[DFT (r2SCAN)] monoclinic SrLaO4 (strontium lanthanum oxide) in Cm, (010) surface plane, 4.1-Å-thick slab: density of states within about 0.2 eV of the Fermi level = 1.188 states/eV per atom
[optB88-vdW] hexagonal intermetallic WAl5 in P6_322, Sb_W, site fraction 1/8: density of states within about 0.4 eV of the Fermi level = 0.312 states/eV per atom
[DFT (r2SCAN)] tetragonal intermetallic Co2Cu2Ag3Al in P4mm (remark: doubtful): net moment = 0.22 μB/atom
[DFT-PBEsol] PrNiGe2 in Cmcm: energy of formation = -0.75 eV/atom
[DFT-PBEsol] hexagonal intermetallic Nb2V3Fe in P6_3/mmc: lattice constant a = 4.952 Å, lattice constant c = 7.998 Å
[DFT (LDA)] Ga8Al3 in C2/m (remark: doubtful: it includes the strain energy of another functional's geometry): energy of formation = 0.06 eV/atom
[HSEsol] tetragonal BaLi2SiTe4(100) slab in I-42m, 3.7-Å-thick slab: calculated smallest direct gap = 2.379 eV
[DFT (r2SCAN)] monoclinic TiMoSi4 (titanium molybdenum silicide) in C2/m, (001) surface plane, 14.1-Å-thick slab: surface energy = 1.33 J/m2
[hybrid DFT (HSE06)] monoclinic CdZnSe2 (cadmium zinc selenide) in C2, Bi_Se (next to 1 Cd and 3 Zn), site fraction 1/18 (remark: doubtful: a hybrid seldom loses a moment, so this one has probably kept a false state from its start): calculated widest gap near the Fermi level = 0.723 eV, calculated gap between filled and empty levels = 0.000 eV, net spin moment of the cell = 0.000 μB, largest spin moment on one atom = 0.001 μB; vs experimental value: undoped CdZnSe2 (alloy, F-43m): band gap 2.1 eV (experimental value quoted from Adachi's 2009 compilation)
[HISS+SOC] monoclinic Ga4P3Sb(010) slab in Cm, 7.9-Å-thick slab: calculated band gap = 1.90 eV
[DFT (r2SCAN)] rock-salt NbC in Fm-3m, Si substituting for Nb, 1 in 16: density of states within about 0.4 eV of the Fermi level = 0.375 states/eV per atom
[hybrid DFT (HSE06)] tetragonal Ni2YGeP in I4mm, As_Ge, site fraction 1/5: substitution energy = -0.36 eV
[hybrid DFT (HSE06)] monoclinic BaPt2GeBi in P2_1/m: calculated band gap = 0.00 eV
[OFR2] rhombohedral Ba2LaTaO6 (barium lanthanum tantalum oxide) in R-3, Sr_La, site fraction 1/4 (remark: doubtful: it includes the strain energy of another functional's geometry): substitution energy = 3.83 eV
[MACE-MPA-0 (machine-learned potential)] orthorhombic intermetallic SrZnGa2(001) slab in Cmcm, 6.7-Å-thick slab: surface energy = 0.45 J/m2
[vdW-DF-cx] orthorhombic intermetallic SrMgAg(100) slab in Pnma, 7.7-Å-thick slab: work function = 2.74 eV